First-principles data

MgAgCl₃ in R3̄, rhombohedral, +4.5% biaxial (0001) strain at constant perpendicular cell length by DFT-r2SCAN → strain energy Es 20.29 meV/atom, mean biaxial stress (tension positive) 2.607 GPa
BaYAg₄ in C2/m, monoclinic by PET-OMat-S (machine-learned potential) → volume 26.4 A^3/atom
TaWS4 in P-6m2 by HSE06+D3(BJ) → volume 17.3 A^3/atom
BaAuCd₃ in I4mm, tetragonal by DFT-PBEsol → DOS near EF (about ±0.2 eV) 0.600 states/eV per atom
K2SeO4 in I4/mmm by DFT-r2SCAN → theoretical bandgap energy 0.45 eV
Cd₄In₆O₁₂Te in I4̄3m, cubic by SevenNet-0 (machine-learned potential) → volume 21.0 A^3/atom
LaIrZn in P6̄m2, hexagonal, uniaxially strained by +2.4% along [11̄00] by DFT-HSE06 (remark: without LO-TO splitting) → top zone-centre optical mode 223 cm^-1
La₃ZnIn₂ in P4/mmm, tetragonal by DFT-HSE06 → E_form -0.54 eV per atom
ordered PtAl₀.₅Ga₀.₅Ge in P4̄m2, tetragonal by DFT-HSE06 → formation energy referenced to the F4̄3m phases of PtGaGe and PtAlGe -1.402 meV/atom
Li₂MgTiSe₄ in I4̄, tetragonal by DFT-PBEsol → low-frequency dielectric constant 9.1
ordered HfS₂Br₀.₅Cl₁.₅ in P1, triclinic by PET-MAD-S 1.6+D3(BJ) (machine-learned potential) → volume 24.0 A^3/atom
BaIn₄GeSi₂ in P4/mmm, tetragonal by DFT-HSE06 → theoretical bandgap energy 0.00 eV
VCuPd₂ in I4̄m2, tetragonal by DFT-PBEsol → B0 198 GPa
Ba₃CaBiTe₂Br in Immm, orthorhombic by DFT-r2SCAN (remark: doubtful: the cell and its end members may not have kept one structure) → formation energy referenced to the I4/mmm phases of Ba₄BiTe₂Br and Ca₄BiTe₂Br 39.73 meV/atom
Pd₅Al in P4/mmm, tetragonal by DFT-PBEsol → ρ × λ parallel to the c axis 11.09 10⁻¹⁶ Ω m²
LaScS2 in R3m, on the lattice of LaYS2 by DFT-r2SCAN → DOS near EF (about ±0.2 eV) 0.330 states/eV per atom, polarization-averaged intraband plasma energy 1.997 eV, Drude ħω_p (ab-plane component) 2.183 eV, intraband plasma frequency ωp (E ∥ c) 1.560 eV, direction-averaged resistivity scaling figure of merit (ρ0λ) 44.45 10⁻¹⁶ Ω m², ρλ perpendicular to the c-axis 38.44 10⁻¹⁶ Ω m²
B2PAs in P-4m2, at 12 GPa by DFT (LDA) → softest optical mode frequency at q = 0 (negative if unstable) 247.1 cm^-1
YNi₃Mn₂ in P6/mmm, hexagonal by DFT-HSE06 → DOS near EF (about ±0.2 eV) 0.281 states/eV per atom, spin polarization ratio near the Fermi energy 15.65 %, maximum local spin moment 4.013 Bohr magnetons
ordered Mg₀.₂₅Zn₀.₇₅S in Pm, monoclinic by DFT-HSE06 → theoretical bandgap energy 3.53 eV [experiment: Mg0.25Zn0.75S (alloy, P63mc): band gap = 3.95 eV (film, 300 K, optical transmission)]
ordered TlGaS₁.₅Te₀.₅ in P3m1, trigonal, P = 1 GPa by r2SCAN+D3(BJ) → volume 26.0 A^3/atom
Zr3SeS5 in R3 by HSE06+D3 → theoretical bandgap energy 1.68 eV
LaAuAgGe₂ in I4̄m2, tetragonal by PBEsol+SOC → DOS near EF (about ±0.2 eV) 0.279 states/eV per atom
ordered LaSn₁.₅Si₀.₅Sb in Fmmm, orthorhombic by DFT-r2SCAN (remark: doubtful: the cell and its end members may not have kept one structure) → formation energy referenced to the P4/mmm phases of LaSn₂Sb and LaSi₂Sb 21.88 meV/atom
AlSe in Immm, orthorhombic by DFT-HSE06 → theoretical bandgap energy 0.00 eV
BePbZn₂S₄ in I4̄2m, tetragonal, at the lattice parameters of BeHgZn₂S₄ by PET-OMat-S (machine-learned potential) → softest optical mode frequency at q = 0 (negative if unstable) 30.91 cm^-1
Ga₂AlTe₃ in C2/m, monoclinic by r2SCAN+D3(BJ) → shortest bond length from Al to its first coordination sphere 2.463 angstrom, longest Al bond length in the first coordination shell 2.651 angstrom
RbMgBi in P4/nmm, tetragonal, under biaxial strain of -1.5% in the (110) plane by mBEEF → strain energy Es 2.441 meV/atom, mean biaxial stress (tension positive) -0.695 GPa
VPd₂Pt in P4/mmm, tetragonal, under biaxial strain of -2.4% in the (100) plane by HISS (remark: doubtful: the cells may be in different spin or electronic states, so their differences needn't come from the stated change) → volume 14.6 A^3/atom
MgTe in F4̄3m, cubic by DFT-r2SCAN → E_form -1.06 eV per atom [experiment: MgTe (wurtzite, P63mc): formation enthalpy = -209.3 kJ/mol (298 K)]
tetragonal SrHfO₃ in I4/mcm, tetragonal by rMS-RPBEl → volume 13.9 A^3/atom
Be5Hf in P6/mmm by RPA@r2SCAN → E_form -0.22 eV per atom
Y₂CuAgSn in Amm2, orthorhombic by DFT-PBEsol → softest optical mode frequency at q = 0 (negative if unstable) 72.49 cm^-1